Simulation summary

Crystal & Symmetry & System & Theory & Remark & Result & expt. \\
\hline
TiTaMn4 & F-43m & Mg substituting for Mn, 1 in 16 & DFT-r2SCAN & doubtful: the cells may be in different spin or electronic states, so their differences needn't come from the stated change & mean density of states in a window of roughly ±0.4 eV centred on EF 0.807 states/eV per atom; spin polarization around the Fermi energy -6.02 %; total spin moment per cell 17.25 Bohr magnetons; highest spin moment of any atom 2.659 Bohr magnetons & - \\
tetragonal Ca4Mg & No. 114 & (1 1 0) surface plane, 9.9 Å thick & DFT-PBEsol & - & E_vac − EF 2.67 eV & - \\
tetragonal Ta2Ir2Au & No. 127 & Ti_{Ta} defect, 8.33% Ti-doped & vdW-DF3-opt2 & - & mean density of states in a window of roughly ±0.4 eV centred on EF 0.617 states/eV per atom & - \\
tetragonal Ag2CdGeS4 & No. 121 & Mn_{Ag} defect, 1 out of 8 & DFT-HSE06 & doubtful: the moment doesn't fit the electron count, so bands are partly filled on this k-mesh & calculated largest gap near EF 1.461 eV; calculated energy of the lowest unoccupied state relative to the highest occupied state 0.000 eV; total spin moment per cell 4.749 Bohr magnetons; highest spin moment of any atom 4.440 Bohr magnetons & undoped Ag2CdGeS4 (Pna21): band gap 2.32 eV (UV/vis/NIR diffuse reflectance) \\
monoclinic SrV2O6 & No. 15 & (0 0 1) surface plane, 8.4 Å thick & DFT-r2SCAN & - & valence band maximum below the vacuum level 6.87 eV & - \\
Al4AsSb3 & P3m1 & (11-20) surface, 6.4 Å film & DFT-PBEsol & - & valence band maximum below the vacuum level 5.08 eV & - \\
tetragonal ScZrRuGa & No. 99 & (1 1 0) surface plane, 6.9 Å thick & PET-OMAD-S (machine-learned potential) & - & surface energy γ 1.68 J/m² & - \\
rhombohedral HgZn5S4Te2 & No. 146 & Hg_{S}⁰ defect (site 1 of 2), 24-atom supercell, elemental reference states & DFT (LDA) & doubtful: it includes the strain energy of another functional's geometry & defect formation enthalpy ΔHf 2.95 eV & - \\
orthorhombic InPbClI2 & No. 63 & 2D sheet, 2 layers thick & r2SCAN+rVV10 & - & cleaving energy 0.39 J/m² & - \\
post-perovskite MgGeO3 & No. 63 & As_{Ge} defect, 1 out of 6 & DFT-PBEsol & - & calculated largest gap near EF 1.673 eV; calculated energy of the lowest unoccupied state relative to the highest occupied state 0.000 eV & undoped MgGeO3 (Pbca): optical gap 5.68 eV (polycrystal, 295 K, diffuse reflectance) \\
Mn2As & - & (110) film, about 8 Å thick, with Cu for the outermost Mn & DFT-PBEsol & doubtful & net magnetic moment μ 0.15 μB/atom & - \\
tetragonal MnCoSn4 & No. 97 & - & DFT-r2SCAN & - & calculated bandgap 0.00 eV & - \\
PbFCl-type BaFI & - & (1 0 0) surface plane, 9.2 Å thick & BLYP & doubtful: it includes the strain energy of another functional's geometry & surface energy γ 0.18 J/m² & - \\
trirutile Ta2VO6 & - & Li_{Ta} defect, 1 out of 8 & DFT-r2SCAN & not the ground state & total spin moment per cell 8 Bohr magnetons; highest spin moment of any atom 1.647 Bohr magnetons & - \\
tetragonal Mg3HfNi4 & No. 123 & H_{i}⁰ defect, 32-atom supercell, elemental reference states & DFT-HSE06 & doubtful: it includes the strain energy of another functional's geometry & defect formation enthalpy ΔHf -0.27 eV & - \\
CsAuF6 & R-3 & (11-20) surface, 11.9 Å film & r2SCAN+SOC & - & valence band maximum below the vacuum level 8.96 eV & - \\